First-principles data

Ta5Si3 (Fmmm), neutral Ta-on-Si antisite (10-fold site), 32-atom cell, Si-rich
functional: DFT-LDA
E_form: 4.5 eV

willemite-II Si3N4 (I-43d), neutral Si vacancy, 28-atom cell
functional: HSE06 hybrid DFT
calculated maximum gap around the Fermi energy: 3.086 eV
calculated gap between the highest occupied and lowest unoccupied levels: 1.450 eV
total spin magnetic moment of the cell: 4 Bohr magnetons
highest spin moment of any atom: 0.525 Bohr magnetons
expt.: undoped Si3N4 (Fd-3m): band gap 4.85 eV (powder, soft X-ray emission and absorption)

Heusler Ni₂ZnGe, neutral antisite Ni on the Zn sublattice, 32-atom host supercell
functional: DFT-LDA
near-Fermi-level density of states (DOS, window half-width ≈ 0.4 eV): 0.535 states/eV per atom

AlB2-type ScB₂ (P6/mmm)
functional: GGA-PBE
ρ × λ parallel to the c axis: 11.22 10⁻¹⁶ Ω m²